DFT results

rock-salt BaO (Fm-3m) (at 2 GPa) was studied in PET-OMAD-S+D3(BJ) (machine-learned potential), where its atomic volume equals 20 Å^3/atom.
Ta2HfMoP4 (P3m1) was studied in GGA-PBEsol, where its atomic volume equals 16 Å^3/atom.
CoNiVSi3 (I212121) was studied in r2SCAN+rVV10, where its atomic volume equals 13 Å^3/atom.
Within GGA-PBEsol, MgHgBe2Te4 (P3m1) is found to have an atomic volume of 28 Å^3/atom.
YCuSnSe3 (Ama2) was studied in SevenNet-l3i5 (machine-learned potential), where its atomic volume equals 25 Å^3/atom.
Mg7S2Se2Te3 (C2/m) was studied in r²SCAN, where its atomic volume equals 22 Å^3/atom.
Within r2SCAN+D3(BJ), MoW3S4Se4 (P1) is found to have an atomic volume of 19 Å^3/atom.
In experiments on SiS2 (I-42d), the volume is 21.34 Å³/atom (diffraction). CdI2-type SiS2 (P-3m1) was studied in optB88-vdW, where its atomic volume equals 19 Å^3/atom.
In experiments on unstrained TiS3 (P21/m), the volume is 18.12 Å³/atom (293 K, diffraction). Within PET-MAD-S 1.6+D3(BJ) (machine-learned potential), titanium trisulphide (Cmcm) (under biaxial strain of +0.75% in the (010) plane) is found to have an atomic volume of 19 Å^3/atom.
NaTaSe2 (P-6m2) was studied in GGA-PBEsol, where its atomic volume equals 20 Å^3/atom.
Nb3ReS8 (R3m) was studied in HSE06+D3(BJ), where its atomic volume equals 17 Å^3/atom.
Within GGA-PBEsol, Ca2PbS3 (P-3m1) is found to have an atomic volume of 24 Å^3/atom.
CoNi7 (Fm-3m) was studied in r²SCAN, where its atomic volume equals 11 Å^3/atom.
Within LDA, Ag2ScGe (P4/mmm) is found to have an atomic volume of 17 Å^3/atom.
Ba4BiP3O10 (P1) was studied in GGA-PBEsol, where its atomic volume equals 17 Å^3/atom.
In the lab, BaTiO3 (Pm-3m) shows a volume of 12.89 Å³/atom (diffraction). cubic perovskite barium metatitanate was studied in r²SCAN, where its atomic volume equals 13 Å^3/atom.